YZrB4 (yttrium zirconium boride) in P6/mmm by hybrid DFT (HSE06) → bulk modulus B_0 208 GPa
Ca-Au compound Ca4Au in Pm-3m by MACE-MPA-0 (machine-learned potential) → atomic volume 39.1 A^3/atom
K3Fr2I2Br3 in C2/m by DFT (r2SCAN) → effective mass of electrons 0.37 m_0
CdBeGeS3O in P1 by DFT (r2SCAN) → effective mass of electrons 0.26 m_0
Mg2Zn3Se4Te in R3m by hybrid DFT (HSE06) → calculated E_g^dir 1.550 eV
SrB2Te4 in Cccm by DFT (PBEsol) (remark: without LO-TO splitting) → top zone-centre optical mode 640 cm-1
GaAlInAs2Sb in Cm by hybrid DFT (HSE06) → atomic volume 26.8 A^3/atom
ordered PtSe0.75S1.25 in P3m1 by optB88-vdW → E_f -0.47 eV per atom
ordered MoS1.2Se0.8 in Cm by HSE06+D3(BJ) → calculated electronic band gap 1.42 eV
AgNa2BiBr6 (silver sodium bismuth bromide) in R3 by DFT (r2SCAN) → effective mass of electrons 0.77 m_0
Hf2GaSb3 in P-4m2, at 1.5 GPa by DFT (r2SCAN) → lattice parameter along the a axis 3.892 Å, lattice parameter c 8.640 Å, ρ_calc 10.05 g/cm³, ⟨d_NN⟩ 2.886 Å, smallest first-neighbour distance of hafnium 2.953 Å, d_max from Hf to its first coordination shell 3.071 Å; vs experiment: Hf2GaSb3 (P-4m2) at ambient pressure: a = 3.898, c = 8.627 Å (X-ray powder diffraction)
Sc3Bi2S in Immm by optB88-vdW → calculated electronic band gap 0.00 eV
ZrSnO4 (zirconium tin oxide) in I4_1md by DFT (PBEsol) → calculated E_g^dir 2.265 eV
Ag2ZnGeSe3S in Cm by hybrid DFT (HSE06) → calculated electronic band gap 0.97 eV
YFeC in P4/nmm by r²SCAN+rVV10 → atomic volume 14.6 A^3/atom
hcp iron by DFT (PBEsol) (remark: without LO-TO splitting) → top zone-centre optical mode 341 cm-1
2H-niobium diselenide in P6_3/mmc, strained +3% in shear between [1-100] and [0001] by r²SCAN+D3(BJ) (remark: without LO-TO splitting) → top zone-centre optical mode 301 cm-1
Mg-Rh-Cu compound Mg4RhCu in I422 by hybrid DFT (HSE06) (remark: without LO-TO splitting) → top zone-centre optical mode 283 cm-1
AlGa3P2Sb2 in R3m by HSE12s+SOC (remark: doubtful: the gap is so narrow that the bands may be crossed or inverted) → calculated E_g^dir 0.107 eV
V5Si (vanadium silicide) in Cmmm, at 1.5 GPa by DFT-LDA → calculated electronic band gap 0.00 eV
BaSr2O3 in Immm by DFT-LDA (remark: doubtful) → effective mass of electrons 0.49 m_0
CuCd2GaTe4 in I-4 by DFT (r2SCAN) → E_f -0.44 eV per atom
Ag2SrGeS4 in I222 by r²SCAN0 → calculated electronic band gap 2.36 eV; vs experiment: Ag2SrGeS4 (tetragonal Ag2BaGeS4 type, I-42m): band gap = 1.73 eV (powder, diffuse reflectance)
V6GeSn5 in P3m1 by DFT (PBEsol) (remark: doubtful) → E_f 0.63 eV per atom